Within PET-MAD-S 1.6 (machine-learned potential), HfTa<sub>3</sub>Ga<sub>4</sub>Sb<sub>4</sub> [#107] is found to have a lowest zone-center optical phonon frequency (negative if imaginary) of 81.52 cm⁻¹.
LuYO<sub>3</sub> [#11] was studied in HSE06, where its lowest zone-center optical phonon frequency (negative if imaginary) equals 105.8 cm⁻¹.
Zr<sub>2</sub>Ti<sub>2</sub>BiSb [#107] was studied in r²SCAN, where its lowest zone-center optical phonon frequency (negative if imaginary) equals 71.87 cm⁻¹.
Within GGA-PBEsol, LiCuGa<sub>2</sub>Se<sub>4</sub> [#121] ([100] axis strained by +1%, remaining dimensions unchanged) is found to have a lowest zone-center optical phonon frequency (negative if imaginary) of 66.90 cm⁻¹.
Within PET-OMat-S (machine-learned potential), NdOs<sub>2</sub>Al<sub>2</sub>B [#123] is found to have a lowest zone-center optical phonon frequency (negative if imaginary) of 64.56 cm⁻¹.
HfV3P2 [I4mm] (+1.5% biaxial strain in the (110) plane, other dimensions held) was studied in GGA-PBEsol, where its lowest zone-center optical phonon frequency (negative if imaginary) equals 116.0 cm⁻¹.
Within PET-OMAD-S (machine-learned potential), Sr<sub>6</sub>ZrO<sub>8</sub> [#225] is found to have a lowest zone-center optical phonon frequency (negative if imaginary) of 68.77 cm⁻¹, an isotropic average of the lattice thermal conductivity tensor at 300 K of 4.378 W/(m·K) and a direction-averaged lattice contribution to the thermal conductivity at 300 K with every element isotopically pure of 4.388 W/(m·K).
Within GGA-PBEsol, LuCuSi [#186] is found to have a lowest zone-center optical phonon frequency (negative if imaginary) of 108.5 cm⁻¹.
Sr<sub>2</sub>HfPtO<sub>6</sub> [#12] (under biaxial strain of -1.5% in the (001) plane) was studied in GGA-PBEsol, where its lowest zone-center optical phonon frequency (negative if imaginary) equals 74.76 cm⁻¹, its average high-frequency dielectric constant equals 5.620 and its n<sub>avg</sub> (long-wavelength limit, mean over directions) equals 2.371.
ordered LiScS<sub>0.5</sub>Te<sub>1.5</sub> [#5] (in the unit cell of Li<sub>2</sub>In<sub>2</sub>STe<sub>3</sub>) was studied in r²SCAN, where its lowest zone-center optical phonon frequency (negative if imaginary) equals 51.45 cm⁻¹, its average high-frequency dielectric constant equals 5.327 and its n<sub>avg</sub> (long-wavelength limit, mean over directions) equals 2.308.
hexagonal tungsten monocarbide [#187] (+0.8% uniaxial strain parallel to [0001]) was studied in HSE06, where its lowest zone-center optical phonon frequency (negative if imaginary) equals 574.7 cm⁻¹.
Within PET-OMat-S (machine-learned potential), Ta<sub>3</sub>TiRh<sub>4</sub> [#139] is found to have a lowest zone-center optical phonon frequency (negative if imaginary) of 47.80 cm⁻¹.
Within vdW-DF, AgBiF4 [I41/amd] is found to have a lowest zone-center optical phonon frequency (negative if imaginary) of 50.35 cm⁻¹.
Within SevenNet-0 (machine-learned potential), Sc<sub>2</sub>HfO<sub>4</sub> [#65] is found to have a lowest zone-center optical phonon frequency (negative if imaginary) of 34.31 cm⁻¹.
Within GFN1-xTB (tight binding), TlGa<sub>3</sub>Al<sub>2</sub>P<sub>6</sub> [#156] is found to have a lowest zone-center optical phonon frequency (negative if imaginary) of 31.47 cm⁻¹.
Within HSE06, ordered Na<sub>0.5</sub>Li<sub>0.5</sub>AuF<sub>4</sub> [#12] (under biaxial strain of +2.4% in the (001) plane) is found to have a lowest zone-center optical phonon frequency (negative if imaginary) of -106.9 cm⁻¹.
Within PBE0, Zn<sub>2</sub>ScNO<sub>2</sub> [#36] (in the unit cell of Zn<sub>2</sub>GaNO<sub>2</sub>) is found to have a lowest zone-center optical phonon frequency (negative if imaginary) of 108.5 cm⁻¹.
Within r²SCAN, zircon-type LuPO4 [I41/amd] (at 8 GPa) is found to have a lowest zone-center optical phonon frequency (negative if imaginary) of 82.54 cm⁻¹, an isotropic average of the lattice thermal conductivity tensor at 300 K of 20.42 W/(m·K), a lattice thermal conductivity perpendicular to the c axis at 300 K of 19.52 W/(m·K), a lattice thermal conductivity κ<sub>L</sub> along c at 300 K of 22.22 W/(m·K) and a direction-averaged lattice contribution to the thermal conductivity at 300 K with every element isotopically pure of 20.44 W/(m·K). In the lab, LuPO4 (I41/amd) at ambient pressure shows a thermal conductivity of 11.97 W/(m K) (polycrystal, 98% dense, 293 K, from thermal diffusivity and specific heat).
Sr<sub>2</sub>SeH<sub>2</sub> [#139] (shear strain of +6.75% between the [110] and [001] directions) was studied in GGA-PBEsol, where its lowest zone-center optical phonon frequency (negative if imaginary) equals 81.73 cm⁻¹, its average high-frequency dielectric constant equals 5.239 and its n<sub>avg</sub> (long-wavelength limit, mean over directions) equals 2.289.
Within PET-OMAD-S (machine-learned potential), NiCu<sub>3</sub>Ag<sub>2</sub> [#164] ([0001] axis strained by +2%, remaining dimensions unchanged) is found to have a lowest zone-center optical phonon frequency (negative if imaginary) of 45.81 cm⁻¹.
Within GGA-PBEsol, PbSi<sub>7</sub>C<sub>2</sub>Ge<sub>6</sub> [#44] (+1.6% uniaxial strain parallel to [001]) is found to have a lowest zone-center optical phonon frequency (negative if imaginary) of 17.12 cm⁻¹.
Ta3MoN4 [P-6m2] was studied in GGA-PBEsol, where its lowest zone-center optical phonon frequency (negative if imaginary) equals 155.0 cm⁻¹, its phonon-limited basal-plane resistivity at 300 K equals 27.04 μΩ·cm, its c-axis ρ<sub>e</sub>-ph at 300 K equals 28.22 μΩ·cm, its λ equals 0.539 and its electron mean free path at 300 K equals 6.011 nm.
Within GGA-PBEsol, KHClI [Pm] (at 8 GPa) is found to have a lowest zone-center optical phonon frequency (negative if imaginary) of 61.04 cm⁻¹, an average high-frequency dielectric constant of 3.906 and a n<sub>avg</sub> (long-wavelength limit, mean over directions) of 1.976.
NaLiCdO<sub>2</sub> [#12] (under biaxial strain of +0.75% in the (001) plane) was studied in r²SCAN, where its lowest zone-center optical phonon frequency (negative if imaginary) equals 50.02 cm⁻¹.
Within optPBE-vdW, Si<sub>5</sub>C [#156] is found to have a lowest zone-center optical phonon frequency (negative if imaginary) of 105.7 cm⁻¹.
PdIn<sub>2</sub> [#140] was studied in SevenNet-l3i5 (machine-learned potential), where its lowest zone-center optical phonon frequency (negative if imaginary) equals 59.75 cm⁻¹.
LaCo<sub>2</sub>SnSi [#107] (in the unit cell of LaCo<sub>2</sub>SiGe) was studied in PET-OMat-S (machine-learned potential), where its lowest zone-center optical phonon frequency (negative if imaginary) equals 145.2 cm⁻¹.
InGa3NAs3 [Pm] was studied in SevenNet-0 (machine-learned potential), where its lowest zone-center optical phonon frequency (negative if imaginary) equals 35.92 cm⁻¹.
SeICl [P1] was studied in SevenNet-l3i5+D3(BJ) (machine-learned potential), where its lowest zone-center optical phonon frequency (negative if imaginary) equals 31.29 cm⁻¹.
Within PET-MAD-S 1.6 (machine-learned potential), ordered Mg<sub>0.2</sub>Cd<sub>0.2</sub>Zn<sub>0.6</sub>O [#44] is found to have a lowest zone-center optical phonon frequency (negative if imaginary) of 63.27 cm⁻¹, an isotropic average of the lattice thermal conductivity tensor at 300 K of 19.99 W/(m·K) and a direction-averaged lattice contribution to the thermal conductivity at 300 K with every element isotopically pure of 21.41 W/(m·K).
Within GGA-PBEsol, L21 MnPd<sub>2</sub>In (at 10 GPa) is found to have a lowest zone-center optical phonon frequency (negative if imaginary) of 142.3 cm⁻¹.
KAuSi<sub>2</sub> [#123] was studied in SevenNet-0 (machine-learned potential), where its lowest zone-center optical phonon frequency (negative if imaginary) equals -46.43 cm⁻¹.